Simulation summary

Crystal & Symmetry & Case & Functional & Remark & Result & lab value \\
\hline
Nb$_{5}$In$_{2}$ (001) & C2/m & film 14.7 angstroms in thickness & r2SCAN & - & work function 3.81 eV & - \\
ScInZnSe$_{3}$ (100) & P2$_{1}$/m & film 14.6 angstroms in thickness & WC & - & electron affinity 3.89 eV & - \\
AgPbI$_{3}$ & Cmc2$_{1}$ & sheet, 2-layer slab & HSE06+D3(BJ) & - & ionization energy 6.76 eV & - \\
CsNa$_{2}$CuS$_{2}$ (100) & I4/mmm & film 4.9 angstroms in thickness & r2SCAN & - & electron affinity 1.40 eV & - \\
FeSi2 & P4/mmm & Ga substituting for Si, 1 in 16 & LDA & - & density of states within about 0.4 eV of the Fermi level 0.366 states/eV per atom & - \\
MgCd$_{3}$Te$_{4}$ & Pmm2 & Ga substituting for Cd (site 1 of 2), 1 out of 12 & HSE06 & - & theoretical widest gap near the Fermi level 1.267 eV; largest spin moment on one atom 0.154 μB & - \\
Si$_{2}$Te$_{3}$ & P-31m & sheet, 3-layer slab & r2SCAN+rVV10 & - & density of states within about 0.2 eV of the Fermi level 0.336 states/eV per atom & - \\
Ti$_{2}$ZnSb$_{3}$ & P-4m2 & neutral Ti vacancy, supercell size: 24 atoms & LDA & - & density of states within about 0.4 eV of the Fermi level 0.693 states/eV per atom & - \\
Ba$_{2}$Pd$_{6}$BSb & C2/m & neutral B self-interstitial, pure-element reservoirs, 30-atom supercell & HSE06 & doubtful: it includes the strain energy of another functional's geometry & formation energy 0.86 eV & - \\
BaCuGa$_{2}$ & Cmcm & - & r2SCAN & - & elastic Debye temperature 251.4 K & - \\
RuNi$_{2}$Al$_{3}$ & P-3m1 & neutral Al vacancy (next to 5 Ni and 3 Ru), supercell size: 36 atoms & r2SCAN & - & density of states within about 0.4 eV of the Fermi level 0.472 states/eV per atom & - \\
Ta$_{3}$NbW$_{4}$ & Pmmm & - & HSE06 & - & formation energy -0.08 eV per atom & - \\
CaCuPtGe2 & I-4m2 & (100) surface, 6.3 Å film & r2SCAN+SOC & - & work function 3.98 eV & - \\
Ti$_{2}$Ta & P6/mmm & - & EAM (force field) & - & lowest optical phonon at the zone centre (negative if imaginary) -88.43 cm⁻¹ & - \\
Pt (110) & I4/mmm & film 16.6 angstroms in thickness & r2SCAN+SOC & - & work function 5.62 eV & Pt (Fm-3m): work function = 5.4 eV ((110) face) \\
MgPt$_{2}$Al (100) & I4/mmm & film 4.1 angstroms in thickness & HSE06 & doubtful & work function 4.16 eV & - \\
Tl$_{4}$InBr$_{5}$ (110) & I4/m & film 7.3 angstroms in thickness & PBEsol & - & surface energy 0.12 J/m² & - \\
ScMn$_{3}$Ni$_{6}$Cu$_{6}$ & R3 & - & r2SCAN & - & magnetic moment 0.81 μB per atom & - \\
Ta$_{9}$VGe$_{6}$ & Amm2 & neutral Ta vacancy (next to 6 Ge, 7 Ta and 1 V), supercell size: 32 atoms & r2SCAN & - & mean outward shift of the defect site's first shell of neighbours -0.026 Å; largest shift of a host atom 0.355 Å & - \\
SnGe$_{2}$Si$_{7}$ & P1 & neutral Si vacancy (site 6 of 7), supercell size: 30 atoms & HSEsol & doubtful: a hybrid seldom loses a moment, so this one has probably kept a false state from its start & theoretical gap between filled and empty levels 0.000 eV; net spin moment of the cell 0.000 μB; largest spin moment on one atom 0.002 μB & - \\
PtPd$_{8}$ & I4/mmm & neutral Pd vacancy (next to 10 Pd and 2 Pt), supercell size: 27 atoms & r2SCAN & - & mean outward shift of the defect site's first shell of neighbours -0.047 Å; largest shift of a host atom 0.071 Å & - \\
Rb$_{2}$KTeH & P4/mmm & As substituting for Te, 1 out of 8 & PBEsol+SOC & - & net spin moment of the cell 0.912 μB; largest spin moment on one atom 0.283 μB; largest orbital moment on one atom, in size 0.014 μB & - \\
Ru$_{2}$Ni$_{3}$Al$_{3}$Si$_{2}$ & Amm2 & - & MACE-MPA-0 (machine-learned potential) & - & shear modulus (Hill average) 83.03 GPa; Young's modulus (Hill average) 219.5 GPa; highest zone-centre vibration of the computed cell 374.0 cm⁻¹; Poisson's ratio (Hill average) 0.322; longitudinal speed of sound in a polycrystal 6.724 km/s; transverse speed of sound in a polycrystal 3.445 km/s & - \\
BaSbO2Cl & Cmcm & (100) surface, 8.7 Å film & PBEsol & - & ionization energy 5.78 eV & - \\